Compound; Symmetry; System; Functional; Remark; Result; lab value
(10-10)-oriented CrPdSb2 surface; P-3m1, no. 164; film thickness 14.1 Å; PBEsol; -; work function φ 4.76 eV; -
Sn2NiPtHf2; R3m, no. 160; -; PBEsol; -; atomic volume 19.6 Å3/atom; -
(110)-oriented CuAl surface; P4/mmm, no. 123; film thickness 7.9 Å; PBEsol; -; DOS near EF (about ±0.2 eV) 0.351 states/eV per atom; -
(11-20)-oriented Al3GaN4 surface; P3m1, no. 156; film thickness 4.7 Å; PBEsol; -; "average nearest-neighbor distance ⟨dNN⟩ 1.835 Å; vertical distance between the film's topmost and bottommost nuclei 3.262 Å; min. internuclear distance 1.792 Å"; -
Sn6Ge3Pb2Si; C2; -; PBE; -; atomic volume 32.8 Å3/atom; -
GaAl2F9; P-3m1, no. 164; -; LDA; -; calculated electronic band gap 6.18 eV; -
Hf2S3Se; P3m1, no. 156; -; r2SCAN+rVV10; doubtful; DOS near EF (about ±0.4 eV) 0.110 states/eV per atom; -
NbMnO4; Cmmm, no. 65; -; PBEsol; -; "unit-cell parameter a 6.464 Å; b 6.897 Å; length of lattice vector c 2.955 Å"; -
RbLaO2; R-3m; neutral O interstitial, 28-atom cell; HSE06@PBE; -; "calculated widest gap in the density of states around EF 5.004 eV; calculated energy of the lowest unoccupied state relative to the highest occupied state 5.004 eV"; -
(11-20)-oriented CuBi surface; P6_3/mmc, no. 194; film thickness 11.1 Å; r2SCAN; -; γ_surf 0.65 J/m^2; -
antifluorite Li2O; -; -; HSE06+D3(BJ)-ATM; -; calculated electronic band gap 6.57 eV; band gap = 8.0 eV
(100)-oriented ZnSO4 surface; I-4, no. 82; film thickness 5.0 Å; PBEsol; -; EA 4.01 eV; -
BiSbSeTe2; P-1, no. 2; -; r2SCAN+D3(BJ); -; "calculated widest gap in the density of states around EF 0.368 eV; calculated energy of the lowest unoccupied state relative to the highest occupied state 0.368 eV"; -
MoTaSe4; P-6m2, no. 187; -; r2SCAN; -; DOS near EF (about ±0.4 eV) 0.347 states/eV per atom; -
tistarite (Ti2O3); -; (0001) facet, film thickness 6.9 Å; r2SCAN; -; EA 3.34 eV; -
PtTe; R-3m, no. 166; -; SevenNet-l3i5 (machine-learned potential); -; atomic volume 23.7 Å3/atom; volume = 22.65 Å³/atom (diffraction)